Computed values

[r2SCAN+rVV10] Er3Al5O12 [Ia-3d]: unit-cell parameter a = 11.904 Å; vs measured: a = 11.971 Å (102 K, diffraction)
[r2SCAN+rVV10] 1T-FeI₂: unit-cell parameter a = 4.034 Å, lattice parameter c = 6.744 Å; vs measured: a = 4.048, c = 6.764 Å (CdI2 type)
[r2SCAN-L] BiSeI [Pnma]: unit-cell parameter a = 8.942 Å, b-axis length = 4.260 Å, lattice parameter c = 11.036 Å; vs measured: a = 8.707, b = 4.22, c = 10.584 Å (on the paper's own axes)
[BEEF-vdW] H3PO4 [P21/c]: unit-cell parameter a = 5.896 Å, b-axis length = 4.967 Å, lattice parameter c = 12.041 Å, interaxial angle β = 95.00 degrees
[optB88-vdW] rhombohedral Tl₂S [R3]: unit-cell parameter a = 12.505 Å, lattice parameter c = 18.317 Å; vs measured: a = 12.2, c = 18.17 Å (distorted anti-CdI2 type, synthetic)
[PBEsol] α-P₄S₃ [Pnma]: unit-cell parameter a = 10.264 Å, b-axis length = 9.448 Å, lattice parameter c = 14.160 Å; vs measured: a = 10.456, b = 9.548, c = 13.625 Å (diffraction, on the paper's own axes)
[PBE0] K2B4O7 [P-1]: unit-cell parameter a = 6.508 Å, b-axis length = 9.697 Å, lattice parameter c = 10.436 Å, α = 89.15 degrees, interaxial angle β = 77.39 degrees, γ = 78.95 degrees
[LDA] cubic Laves phase PrPt₂: unit-cell parameter a = 7.673 Å; vs measured: a = 7.709 Å
[PBE] n = 2 Ruddlesden–Popper Sr₃Ti₂O₇: unit-cell parameter a = 3.933 Å, lattice parameter c = 20.466 Å; vs measured: a = 3.9 Å (Ruddlesden-Popper n=2)
[AM05] Ti₂SnC MAX phase: unit-cell parameter a = 3.134 Å, lattice parameter c = 13.635 Å; vs measured: a = 3.163, c = 13.675 Å
[PBEsol] ferrosilite (FeSiO₃) [Pbca] (remark: it relaxed far from the starting structure): unit-cell parameter a = 5.287 Å, b-axis length = 18.973 Å, lattice parameter c = 8.747 Å; vs measured: a = 5.237, b = 18.418, c = 9.078 Å (297 K, diffraction, on the paper's own axes)
[RPBE] barite-type BaCrO₄: unit-cell parameter a = 9.234 Å, b-axis length = 5.894 Å, lattice parameter c = 7.564 Å; vs measured: a = 9.117, b = 5.526, c = 7.335 Å (powder X-ray diffraction at ambient conditions, on the paper's own axes)
[RPBE] Ag2PdO2 [Immm]: unit-cell parameter a = 3.089 Å, b-axis length = 4.586 Å, lattice parameter c = 10.730 Å; vs measured: a = 3.008 Å (X-ray powder diffraction, on the paper's own axes)
[HSEsol] gamma-CuI [F-43m]: unit-cell parameter a = 5.992 Å; vs measured: a = 6.051 Å (marshite, sphalerite type, 299 K, X-ray diffraction)
[LDA] AlV4S8 [F-43m]: unit-cell parameter a = 9.421 Å; vs measured: a = 9.688 Å (single crystal, single-crystal X-ray diffraction)
[AM05] CsCl-type RhAl: unit-cell parameter a = 2.970 Å; vs measured: a = 2.98 Å (CsCl type)